Simulation summary

Experimentally, unstrained Cs3AuGe4 (Pmmn) has a volume of 35.69 Å³/atom (diffraction). Within r2SCAN, Cs3AuGe4 (space group Pmmn, No. 59) (-1.5% axial strain in the [010] direction) is found to have a mean atomic volume of 36.4 Å³/atom.